Simulation summary

[DFT (PBEsol)] rhombohedral NiMoO₃ (R3̄, rhombohedral), +2% (0001) biaxial strain, out-of-plane dimension fixed: net spin moment = 0.20 μB per atom
[PET-MAD-S 1.6 (machine-learned potential)] V3Cu2 (I4/mmm): softest optical mode frequency at q = 0 (negative if unstable) = 146.2 cm-1
[PET-OMat-S (machine-learned potential)] trigonal TlMgScCl₆ (P312, trigonal): E_form = -2.00 eV atom⁻¹
[DFT (PBEsol)] orthorhombic MgGa₂PbN₄ (Pmm2, orthorhombic): E_form = -0.22 eV atom⁻¹
[DFT (PBEsol)] cubic ordered Mg₀.₇₅Hg₀.₂₅S (P4̄3m, cubic), +3% equibiaxial strain in (110): energy difference ΔE with respect to the unstrained lattice = 11.61 meV atom⁻¹, average of the two in-plane principal stresses (tension taken as positive) = 2.729 GPa
[DFT (r2SCAN)] Mn2P (P4/nmm) (remark: not the ground state; doubtful): GH = 70.58 GPa, Young's modulus E in the Hill approximation = 182.6 GPa, elastic constant C11 = 203.5 GPa, elastic constant C12 = 146.7 GPa, elastic constant C13 = 77.16 GPa, elastic constant C33 = 321.5 GPa
[hybrid DFT (HSE06)] cubic Al₃Co₄Si₄ (I4̄3m, cubic), using the Mg₃Co₄Si₄ cell parameters: calculated Eg = 0.00 eV
[PET-OMat-S (machine-learned potential)] orthorhombic HfVN₂ (Pmmn, orthorhombic) (remark: not the ground state): E_form = -1.40 eV atom⁻¹
[DFT (PBEsol)] hexagonal AuCu₃ (P6₃/mmc, hexagonal): volume = 12.8 Å^3/atom [expt.: AuCu3 (Pm-3m): volume = 13.08 Å³/atom (diffraction)]
[DD-RSH-CAM] tetragonal ordered CuIn₀.₅Ga₀.₅S₂ (I4̄, tetragonal): calculated smallest direct gap = 2.248 eV
[DFT (LDA)] rock-salt lead selenide (Fm3̄m, cubic): volume = 27.0 Å^3/atom [expt.: volume = 28.67 Å³/atom (298 K, diffraction)]
[OFR2] trigonal Al₄N₃P (P3m1, trigonal), under an applied pressure of 9 GPa: volume = 11.9 Å^3/atom